Calculated properties

According to PBE, In3GaO6 (R3) (remark: doubtful) has a reciprocal of the direction-averaged inverse hole effective mass of 1.752 m_e.
At the HSEsol level, InGaAl2N4 (Pm) shows a computed lowest direct bandgap of 2.855 eV.
At the PBEsol level, Cu3FeSi4 (R3) (at 7.5 GPa) shows a computed bandgap of 0.00 eV.
According to PBEsol, Sn3PtS7Se (R3m) (+0.5% uniaxial strain along [0001]) (remark: doubtful) has an electron effective mass of 0.50 m_e.
According to PBE+D3(BJ), InSb3Se3Te3 (Cm) (on the lattice of BiSb3Se3Te3) has a nearest-neighbor distance averaged over all atoms of 2.763 Å and an average In-site bond length (5 nearest neighbors) of 2.831 Å.
According to PET-OMat-S (machine-learned potential), SnO (R-3m) (on the lattice of NiO) has an elastic stiffness c11 of 86.41 GPa, an elastic stiffness c12 of 389.5 GPa, an elastic stiffness c13 of 664.1 GPa, an elastic stiffness c33 of -185.2 GPa and an elastic stiffness c44 of 120.8 GPa.
According to LDA, AgAlO2 (R3m) (at 4.5 GPa) has an electron effective mass of 0.37 m_e.
At the LDA level, a sheet of CoVS2Br2 shows a magnetization M of 0.33 μ_B/atom.
At the LDA level, a sheet of Zn3CoBr8 shows a magnetization M of 0.25 μ_B/atom.
According to PBEsol, SiGe (R-3m) has a bulk modulus B of 81 GPa.
According to MACE-MPA-0 (machine-learned potential), Li2TaNbO6 (R3) (+2.4% uniaxial strain along [0001]) has an atomic volume of 11.1 A^3/atom.
According to PET-MAD-S 1.6 (machine-learned potential), Hf2ZrTiSi4 (Pm) (+3% biaxial strain in the (001) plane) has a total energy per atom referenced to zero strain of 22.66 meV per atom and a direction-averaged in-plane stress σip (positive for tension) of 7.013 GPa.
According to LDA, SnPtS4 (P3m1) (+0.8% biaxial strain in the (0001) plane) has a computed bandgap of 0.48 eV.
According to PBEsol, GeSiO4 (Cmmm) has a computed bandgap of 2.90 eV.
According to PBE, SnGeO4 (Cmmm) has an enthalpy of formation of -1.58 eV atom⁻¹.
According to revTPSS, Ba2BiNbO6 (Pmm2) (remark: doubtful: it includes the strain energy of another functional's geometry) has an enthalpy of formation of -2.34 eV atom⁻¹.
According to PET-OMat-S (machine-learned potential), PdNi3Ge4 (Pm) (remark: without LO-TO splitting) has a maximum zone-center phonon frequency (no LO-TO splitting) of 263 cm^-1.
According to optB88-vdW, rutile ZnF2 (+0.8% uniaxial strain along [100]) has an electron effective mass of 0.43 m_e.
According to PBE, NiFe (P4mm) has an enthalpy of formation of -0.04 eV atom⁻¹.
At the RPBE level, ScTiC2 (R-3m) shows an electronic DOS in a window of about ±0.2 eV centered on the Fermi energy of 0.435 states/eV per atom and an average Fermi velocity of 5.654 10⁵ m/s.
According to PBE, PdFe (R-3m) has a magnetization M of 1.59 μ_B/atom. As measured, Fe0.5Pd0.5 (alloy, Fm-3m) has a saturation moment per atom of 1.586 μB.
According to PBEsol, SnSi2 (I-4m2) (-0.8% biaxial strain in the (110) plane) (remark: without LO-TO splitting) has a maximum zone-center phonon frequency (no LO-TO splitting) of 435 cm^-1.
At the PBE level, Ba2Zr2N3F3 (P4mm) (-1.5% biaxial strain in the (001) plane, other dimensions held) (remark: doubtful) shows a total energy per atom referenced to zero strain of 6.099 meV per atom.
At the PET-MAD-S 1.6 (machine-learned potential) level, CdAlS2F (P4/mmm) shows an enthalpy of formation of -1.48 eV atom⁻¹.
At the r²SCAN+rVV10 level, anatase TiO2 (-2% biaxial strain in the (110) plane) shows an atomic volume of 11.2 A^3/atom. In experiments on unstrained TiO2 (I41/amd), the volume is 11.37 Å³/atom (298 K, diffraction).
According to LDA, SnC3Si (R3m) (at 8 GPa) has a reciprocal of the direction-averaged inverse hole effective mass of 0.447 m_e.
According to LAK, HfSiC2 (P63mc) has a reciprocal of the direction-averaged inverse hole effective mass of 1.202 m_e.
According to CHGNet 0.3.0 (machine-learned potential), NiRu (R-3m) has an atomic volume of 12.6 A^3/atom.
According to PBEsol, MnFe4B2P (I4/mcm) (-1.5% biaxial strain in the (100) plane) has a c lattice constant of 9.957 Å, a crystal density of 7.530 g/cm^3, a nearest-neighbor distance averaged over all atoms of 2.056 Å, a shortest Mn–X distance (X in the first shell) of 2.128 Å, a longest Mn–X distance (X = first-shell neighbor) of 2.187 Å and an εzz (z normal to the (100) plane) of 1.483 %.
According to PBEsol, Bi2FeAlO6 (C2/m) (remark: doubtful) has a magnetization M of 0.25 μ_B/atom.
According to r2SCAN, K2SbNbO6 (Pmm2) has an electron effective mass of 0.27 m_e.
At the PBE+D3(BJ) level, TaW2ReSe8 (Pmm2) shows an enthalpy of formation of -0.52 eV atom⁻¹.